{"formula": "Sn3Sb2", "sg": "P-3m1", "xc": "DFT-PBEsol", "density [g/cm^3]": 6.674, "⟨dNN⟩ [Å]": 3.117, "lattice parameter along the a axis [Å]": 5.278, "c [Å]": 6.185, "d_avg (Sn site to first-shell neighbours) [Å]": 3.238}
{"formula": "stishovite (SiO2)", "sg": "P42/mnm", "case": "-2.4% uniaxial strain along [110]", "xc": "BKS (force field)", "strain energy [meV/atom]": 9.260, "uniaxial stress (tension positive) [GPa]": -16.64}
{"formula": "B2 CoAl", "sg": "Pm-3m", "xc": "DFT (LDA)", "mean atomic volume [Å^3/atom]": 11}
{"formula": "tetragonal InCuTe₂", "sg": "I-42d", "case": "under 6 GPa", "xc": "DFT-PBEsol", "mean atomic volume [Å^3/atom]": 27, "lab value": "InCuTe2 (I-42d) at ambient pressure: volume 29.33 Å³/atom (diffraction)"}
{"formula": "Al3P2As", "sg": "I-4m2", "xc": "DFT-PBEsol", "lowest zone-center optical phonon frequency (negative if imaginary) [cm⁻¹]": 101.5, "Tr(κL)/3 at room temperature [W/m·K]": 42.66, "phonon thermal conductivity κph in the plane normal to c at room temperature [W/m·K]": 48.25, "Tr(κL)/3 at room temperature with zero isotopic mass variance [W/m·K]": 42.66, "⟨ε∞⟩": 8.764, "directionally averaged long-wavelength refractive index": 2.960}
{"formula": "trigonal AlGaInP₃", "sg": "P3m1", "xc": "DFT-PBEsol", "remark": "doubtful", "⟨ε∞⟩": 10.02, "Tr(κL)/3 at room temperature [W/m·K]": 32.24, "phonon thermal conductivity κph in the plane normal to c at room temperature [W/m·K]": 36.95, "lattice thermal conductivity κL along c at room temperature [W/m·K]": 22.80, "Tr(κL)/3 at room temperature with zero isotopic mass variance [W/m·K]": 32.78, "directionally averaged long-wavelength refractive index": 3.166}
{"formula": "L12 ScAl3", "sg": "Pm-3m", "case": "at 2.5 GPa", "xc": "DFT (LDA)", "lowest zone-center optical phonon frequency (negative if imaginary) [cm⁻¹]": 253.6}
{"formula": "bcc Rb", "case": "+1.6% (111) biaxial strain", "xc": "MACE-MPA-0 (machine-learned potential)", "strain energy [meV/atom]": 1.236, "mean in-plane normal stress in the tension-positive convention [GPa]": 0.146}